pyrite-type platinum diantimonide, biaxial ε_∥ = -1.5%, (001) plane
functional: PBEsol
remark: without LO-TO splitting
top zone-centre optical mode: 201 cm⁻¹
measured: unstrained PtSb2 (Pa-3): highest zone-centre phonon = 202 cm⁻¹ (single crystal, 295 K, far-infrared reflectivity)

Ba4ClF7 in Pm
functional: PBEsol
volume per atom: 20.2 Å3/atom

In3Ga5Se5S3 in P3m1
functional: HSE06+D3(BJ)
computed bandgap: 1.63 eV

Cs2LiSb in F-43m
functional: PBEsol
ΔE_f: -0.34 eV/atom

fluorite-type nickel disilicide, uniaxial [110] strain of +3%, laterally clamped
functional: r2SCAN
lowest Γ-point phonon frequency excluding acoustic modes (imaginary reported as negative): 284.1 cm⁻¹
electron-phonon mass enhancement parameter λ: 0.274
electron mean free path at 300 K: 13.55 nm

Ag2HgSiSe4 in Pmn21
functional: r2SCAN
remark: without LO-TO splitting
top zone-centre optical mode: 417 cm⁻¹

NiO2F2 in P-1, +1.2% [010] uniaxial strain
functional: HISS
computed lowest direct bandgap: 2.700 eV

lithium tetraiodoaluminate (LiAlI4) in I-4, biaxial ε_∥ = -0.5%, (100) plane
functional: PBEsol
remark: without LO-TO splitting
top zone-centre optical mode: 335 cm⁻¹

Mo6PtAl in Pm-3
functional: HSE03
computed bandgap: 0.00 eV

Er3InC in Pm-3m, on the lattice of Er3InO
functional: HISS
computed bandgap: 0.00 eV

Sc2InGaN4 in Pm, lattice parameters set to Sc2InAlN4 values
functional: r2SCAN
computed bandgap: 2.04 eV

ScCu4In in F-43m, +1.6% [001] uniaxial strain
functional: PBEsol
remark: without LO-TO splitting
top zone-centre optical mode: 311 cm⁻¹

Rb2HgTe in Fm-3m
functional: DD-PBE0
computed bandgap: 2.73 eV

cesium ozonide (CsO3) in P21
functional: r2SCAN
volume per atom: 19.7 Å3/atom

gallium(II) selenide (GaSe) in P63/mmc, lattice parameters set to GaS values
functional: LDA
remark: without LO-TO splitting
top zone-centre optical mode: 344 cm⁻¹
measured: unstrained GaSe (hexagonal layered (beta), P63/mmc): highest zone-centre phonon = 306.4 cm⁻¹ (single crystal, Raman scattering)

La4Cu2LiZnSi4 in Imm2
functional: HSEsol
computed bandgap: 0.00 eV